When AgCuGa2Se4 (space group No. 82) (-2% (001) biaxial strain) is calculated with PBEsol, the strain normal to the (001) plane is 2.619 %. We ran PW91 on ZrSiS (space group No. 129) (+1.6% (110) biaxial strain) and found that its volume is 17.6 Å³ per atom. Experiment gives unstrained ZrSiS (P4/nmm) a volume of 16.95 Å³/atom (diffraction). When ordered InSe0.75S0.25 (space group No. 6) is calculated with GW (G0W0 from PBE), the computed smallest direct gap is 0.978 eV. When ordered In0.5Ga0.5N (space group No. 156) (-1% (0001) biaxial strain) is calculated with PBE, the computed band gap is 0.39 eV. Measurements on In0.5Ga0.5N (alloy, wurtzite, P63mc) find a band gap of 1.75 eV (film, 295 K, optical absorption). When V2STe2 (space group No. 187) is calculated with PBEsol, the formation energy is -0.43 eV per atom. When NbTi2Si2Ge (space group No. 10) (+4.5% (001) biaxial strain) is calculated with r2SCAN, the lattice constant a is 3.083 Å, the lattice constant b is 3.878 Å, the lattice constant c is 8.246 Å, the density is 5.367 g/cm³, the mean distance to the nearest neighbour is 2.619 Å and the shortest distance from Si to its first shell of neighbours is 2.597 Å. When Li2TaNbO6 (space group No. 148) (-1% (0001) biaxial strain) is calculated with PET-MAD-S 1.6 (machine-learned potential), the volume is 10.4 Å³ per atom. When Pt2PdNiSi4 (space group No. 6) is calculated with MACE-MPA-0 (machine-learned potential), the volume is 14.4 Å³ per atom. We ran PBE+D3(BJ) on 2H-WSSe and found that its formation energy is -0.76 eV per atom. When alpha-TiNBr (space group Pmmn) (-1.5% uniaxial strain along [001]) is calculated with PBE+D3(BJ), the lowest optical phonon at the zone centre (negative if imaginary) is 71.96 cm⁻¹. We ran PET-OMAD-S (machine-learned potential) on InAlCO (space group P3m1) (-1.2% biaxial strain in the (0001) plane) and found that its energy relative to the unstrained cell is 3.068 meV/atom and its mean in-plane stress, positive in tension is -3.071 GPa. We ran rev-vdW-DF2 on ScInGaAlO6 (space group No. 146) (+3% equibiaxial strain in (0001), other strain components zero) and found that its computed band gap is 2.52 eV. We ran PBE on ZnAl2O4 spinel (space group No. 227) (+3% equibiaxial strain in (001), other strain components zero) and found that its mean distance to the nearest neighbour is 1.956 Å, its shortest distance from O to its first shell of neighbours is 1.945 Å and its longest distance from O to its first shell of neighbours is 2.024 Å. We ran HSE06 on cubic InAs (space group No. 216) and found that its computed band gap is 0.44 eV. As measured, InAs (F-43m) has a band gap of 0.35 eV (zincblende, 300 K). When HfZr2TiO8 (space group No. 82) (+1% (001) biaxial strain) is calculated with SCAN, the computed smallest direct gap is 3.898 eV. When GeBi4Te7 (space group No. 164) (+1% (0001) biaxial strain) is calculated with rev-vdW-DF2, the volume is 33.6 Å³ per atom. We ran PBEsol on LaC6 (space group No. 194) (remark: doubtful) and found that its formation energy is -0.19 eV per atom. We ran PBE on Al5PAs2Sb2 (space group No. 44) (in the Ga5PAs2Sb2 lattice) and found that its mean distance to the nearest neighbour is 2.489 Å and its mean distance from the Al site to its 4 nearest neighbours is 2.553 Å. When ThCr2Si2-type LaCo2P2 is calculated with PBEsol, the density of states at the Fermi level is 0.761 states/eV per atom, the spin polarisation near the Fermi level is 46.26 % and the largest spin moment on one atom is 0.374 μB. In experiments on it, the ordered moment is 0.46 μB (single crystal, for Co, 2 K, spontaneous magnetisation per Co). When CaFe2ZrO6 (space group No. 155) (in the CaAl2ZrO6 lattice) is calculated with BLYP, the density of states within about 0.2 eV of the Fermi level is 0.534 states/eV per atom, the spin polarisation near the Fermi level is -50.76 % and the largest spin moment on one atom is 2.272 μB. When alpha-GeTe (space group No. 160) (-1.2% strain applied along the [0001] axis) is calculated with PBE, the energy relative to the unstrained cell is 0.910 meV/atom and the uniaxial stress, positive in tension is -0.810 GPa. We ran PBE on Ag2PbSnSe4 (space group I-4) (+1.12% shear strain between [110] and [001]) (remark: doubtful) and found that its mean electron effective mass is 0.41 electron masses. When Bi2In4SeTe8 (space group No. 8) is calculated with r²SCAN+rVV10 (remark: doubtful: it includes the strain energy of another functional's geometry), the formation energy is -0.35 eV per atom. When ordered GaP0.6Sb0.4 (space group No. 160) is calculated with r2SCAN, the density is 4.830 g/cm³, the mean distance to the nearest neighbour is 2.415 Å, the lattice constant a is 4.048 Å, the lattice constant c is 49.78 Å and the mean distance from the Ga site to its 4 nearest neighbours is 2.486 Å.